Task: estimate the HSE06+D3(BJ) result for Ca4PdCuZn2 (space group P-6m2).
Answer: formation enthalpy -0.22 eV atom⁻¹

Q: What does r²SCAN0 give for BaCaSnO4 (space group Cmc2_1, No. 36)?
A: The computed smallest direct gap is 5.655 eV.

Task: estimate the optB86b-vdW result for Ta6CrOsRu4 (space group Immm, No. 71).
Answer: density of electronic states g(E) within roughly 0.4 eV on either side of the Fermi level 0.917 states/eV per atom

Task: estimate the r2SCAN result for Ba2HfZrSb4 (space group P2/m, No. 10).
Answer: density of electronic states g(E) within roughly 0.2 eV on either side of the Fermi level 0.171 states/eV per atom

Task: estimate the HSE06 result for HfZr2C2 (space group P3m1, No. 156) (remark: doubtful: it includes the strain energy of another functional's geometry).
Answer: formation enthalpy -0.86 eV atom⁻¹

Q: What does LDA give for manganese ditelluride (space group Pnnm, No. 58)?
A: The magnetic moment is 0.00 μB/atom.

Task: estimate the OFR2 result for TiCoPtAl (space group F-43m, No. 216) (ε_[001] = +2.4%, uniaxial).
Answer: average volume per atom 13.8 A^3/atom

Q: What does HSE06 give for NbSnSSe3 (space group Cm) (remark: doubtful: it includes the strain energy of another functional's geometry)?
A: The formation enthalpy is -0.62 eV atom⁻¹.

Q: What does r2SCAN give for copper metagermanate (space group R3c, No. 161)?
A: The average volume per atom is 9.5 A^3/atom.
As measured, CuGeO3 (Pmma) has a volume of 11.95 Å³/atom (diffraction).

Q: What does OFR2 give for In3AsSb2 (space group P-3m1) (-1.6% uniaxial strain along [0001])?
A: The density of electronic states g(E) within roughly 0.4 eV on either side of the Fermi level is 0.537 states/eV per atom.

Task: estimate the AM05 result for Y3ZrO (space group Pm-3m, No. 221).
Answer: average volume per atom 21.8 A^3/atom

Task: estimate the LDA result for Cu2AuSn (space group P4/mmm).
Answer: computed band-gap energy 0.00 eV

Task: estimate the r2SCAN result for KYHfTiO6 (space group F-43m, No. 216) (pressurized to 2 GPa) (remark: doubtful).
Answer: directionally averaged hole effective mass (harmonic mean) 1.221 m0

Q: What does r2SCAN give for PbGe3Te4 (space group R-3m, No. 166)?
A: The average volume per atom is 28.6 A^3/atom.

Q: What does r2SCAN give for Au7Ni2 (space group P-31m) (-1.5% uniaxial strain along [1-100])?
A: The average volume per atom is 16.0 A^3/atom.

Q: What does PBEsol give for Ti4W5 (space group P-3m1) (+1% biaxial strain in the (10-10) plane)?
A: The computed band-gap energy is 0.00 eV.

Q: What does HSE06 give for BaTeBr (space group Immm, No. 71)?
A: The formation enthalpy is -1.94 eV atom⁻¹.

Task: estimate the r2SCAN result for CaLaBiZrO6 (space group R3).
Answer: formation enthalpy -3.07 eV atom⁻¹

Q: What does r2SCAN give for MgSc2SnO6 (space group P-6m2, No. 187)?
A: The formation enthalpy is -2.92 eV atom⁻¹.

Q: What does PBEsol give for Zn2SnAs3 (space group Cc, No. 9)?
A: The average volume per atom is 23.8 A^3/atom.

Task: estimate the vdW-DF2 result for Sb2SSeTe (space group C2/m, No. 12) (ε_biax = -2% in the (100) plane).
Answer: average volume per atom 31.7 A^3/atom

Task: estimate the r²SCAN+rVV10 result for Nb2WVO8 (space group Cmmm, No. 65) (remark: not the ground state).
Answer: average volume per atom 11.2 A^3/atom

Q: What does r2SCAN give for Ti3O (space group R32) (at 8 GPa)?
A: The average volume per atom is 13.0 A^3/atom.
In experiments on Ti3O (P-31c) at ambient pressure, the volume is 13.72 Å³/atom (diffraction).

Task: estimate the HSE06+BSE result for silicon(IV) sulfide (space group I4/mcm, No. 140).
Answer: lowest direct exciton binding energy 1.156 eV and refractive index at 589 nm including excitonic effects 2.088